Calculated properties

Fe7 Ga3 W2 [Immm, no. 71]; r2SCAN meta-GGA; maximum on-site magnetic moment: 2.63 μ_B; μ_0M: 0.00 T; absolute value of the spin polarization at E_F: 0.00 %; energy advantage of parallel spin alignment over the best alternative arrangement: -134 meV per magnetic atom
Co1 Ge1 Mn1 [Ima2, no. 46]; r2SCAN meta-GGA; maximum on-site magnetic moment: 3.49 μ_B; μ_0M: 1.31 T; absolute value of the spin polarization at E_F: 4 %; energy advantage of parallel spin alignment over the best alternative arrangement: 111 meV per magnetic atom [measured: Co1 Ge1 Mn1 (hexagonal Ni2In-type, P63/mmc): ordered moment = 2.4 μB (for Mn, NMR); Co1 Ge1 Mn1 (orthorhombic TiNiSi-type, Pnma): saturation moment per atom = 1.287 μB (literature measurement)]
Mg3 Mn3 O16 V4 [R32, no. 155]; r²SCAN+U; maximum on-site magnetic moment: 4.11 μ_B; μ_0M: 0.00 T; energy advantage of parallel spin alignment over the best alternative arrangement: -8 meV per magnetic atom
Co4 Ga3 Mn1 [Pmmm, no. 47]; r2SCAN meta-GGA; maximum on-site magnetic moment: 3.34 μ_B; μ_0M: 0.63 T; absolute value of the spin polarization at E_F: 46 %; energy advantage of parallel spin alignment over the best alternative arrangement: 9 meV per magnetic atom
Hg1 Mg4 O48 P16 V3 [P1̄, no. 2]; r²SCAN+U (remark: the magnetic order is undecided); maximum on-site magnetic moment: 2.27 μ_B; μ_0M: 0.12 T; energy advantage of parallel spin alignment over the best alternative arrangement: 0.0 meV per magnetic atom
Co8 O32 Po1 S7 [Cmm2, no. 35]; r²SCAN+U; maximum on-site magnetic moment: 2.63 μ_B; μ_0M: 0.00 T; energy advantage of parallel spin alignment over the best alternative arrangement: -7.6 meV per magnetic atom
Gd1 Mn8 O48 Se8 Sr7 [P1, no. 1]; r²SCAN+U (remark: the magnetic order is undecided); maximum on-site magnetic moment: 6.86 μ_B; μ_0M: 0.18 T; energy advantage of parallel spin alignment over the best alternative arrangement: -1 meV per magnetic atom
TiVO4 [C2/m]; r²SCAN+U (remark: the magnetic order is undecided); maximum on-site magnetic moment: 0.80 μ_B; μ_0M: 0.19 T
O4 Ti1 W1 [Cmmm, no. 65]; r²SCAN+U; maximum on-site magnetic moment: 0.88 μ_B; μ_0M: 0.00 T; energy advantage of parallel spin alignment over the best alternative arrangement: -88 meV per magnetic atom
Cu5 N1 O5 [P1̄, no. 2]; r²SCAN+U+rVV10; maximum on-site magnetic moment: 0.64 μ_B; μ_0M: 0.00 T; energy advantage of parallel spin alignment over the best alternative arrangement: -43 meV per magnetic atom
Cd1 Mn3 Te4 [P4̄3m, no. 215]; r²SCAN+rVV10; maximum on-site magnetic moment: 4.38 μ_B; μ_0M: 0.00 T; energy advantage of parallel spin alignment over the best alternative arrangement: -78 meV per magnetic atom
Ba1 Bi17 Mg18 Na17 Rh1 [Cm, no. 8]; r²SCAN+rVV10 (remark: the magnetic order is undecided); maximum on-site magnetic moment: 0.06 μ_B; μ_0M: 0.01 T; absolute value of the spin polarization at E_F: 93 %
Bi20 Cu12 K1 O24 Se10 Y2 [Pmm2, no. 25]; r²SCAN+rVV10 (remark: the magnetic order is undecided); maximum on-site magnetic moment: 0.18 μ_B; μ_0M: 0.01 T; absolute value of the spin polarization at E_F: 34 %; energy advantage of parallel spin alignment over the best alternative arrangement: 0.0 meV per magnetic atom
scheelite-type PuGeO₄; r²SCAN+rVV10 (remark: the magnetic order is undecided); maximum on-site magnetic moment: 3.58 μ_B; μ_0M: 0.00 T
Fe14Ru4IrGa4Te4 [P4/mmm]; r2SCAN meta-GGA; maximum on-site magnetic moment: 3.00 μ_B; μ_0M: 1.19 T; absolute value of the spin polarization at E_F: 36 %; energy advantage of parallel spin alignment over the best alternative arrangement: 21 meV per magnetic atom
RuO₃ (ruthenium trioxide) [R3̄c, no. 167]; r2SCAN meta-GGA (remark: the magnetic order is undecided); maximum on-site magnetic moment: 0.58 μ_B; μ_0M: 0.00 T; absolute value of the spin polarization at E_F: 0.00 %; energy advantage of parallel spin alignment over the best alternative arrangement: -1 meV per magnetic atom
Co2MnGe [Fm-3m]; r2SCAN meta-GGA; maximum on-site magnetic moment: 3.17 μ_B; μ_0M: 1.27 T; absolute value of the spin polarization at E_F: 80 %; energy advantage of parallel spin alignment over the best alternative arrangement: 150 meV per magnetic atom [measured: ordered moment = 3.6 μB (L21, for Mn), saturation magnetisation = 1.259 T (L21)]
B2 Fe1 Ir1 O6 [R3̄, no. 148]; r²SCAN+U; maximum on-site magnetic moment: 4.02 μ_B; μ_0M: 0.00 T; energy advantage of parallel spin alignment over the best alternative arrangement: -4 meV per magnetic atom
N2 Np1 Zr1 [R3̄m, no. 166]; r2SCAN meta-GGA; maximum on-site magnetic moment: 2.98 μ_B; μ_0M: 0.00 T; absolute value of the spin polarization at E_F: 0.00 %; energy advantage of parallel spin alignment over the best alternative arrangement: -24 meV per magnetic atom
Al2 La8 N5 Sr1 Th1 [P4/mmm, no. 123]; r2SCAN meta-GGA (remark: the magnetic order is undecided); maximum on-site magnetic moment: 0.03 μ_B; μ_0M: 0.02 T; absolute value of the spin polarization at E_F: 1 %
Fe1 Ir1 Ta6 [Pm3̄, no. 200]; r2SCAN meta-GGA; maximum on-site magnetic moment: 2.43 μ_B; μ_0M: 0.00 T; absolute value of the spin polarization at E_F: 0.00 %; energy advantage of parallel spin alignment over the best alternative arrangement: -158 meV per magnetic atom
As2 Co1 Mn1 [P6̄m2, no. 187]; r2SCAN meta-GGA; maximum on-site magnetic moment: 3.71 μ_B; μ_0M: 0.82 T; absolute value of the spin polarization at E_F: 54 %; energy advantage of parallel spin alignment over the best alternative arrangement: 14 meV per magnetic atom
Au1 Mn1 Se2 [P6₃/mmc, no. 194]; r2SCAN meta-GGA (remark: the magnetic order is undecided); maximum on-site magnetic moment: 3.96 μ_B; μ_0M: 0.50 T; absolute value of the spin polarization at E_F: 100 %; energy advantage of parallel spin alignment over the best alternative arrangement: 1 meV per magnetic atom
As36 Co10 Fe2 K3 [P1̄, no. 2]; r2SCAN meta-GGA (remark: the magnetic order is undecided); maximum on-site magnetic moment: 0.13 μ_B; μ_0M: 0.01 T; absolute value of the spin polarization at E_F: 49 %; energy advantage of parallel spin alignment over the best alternative arrangement: 1 meV per magnetic atom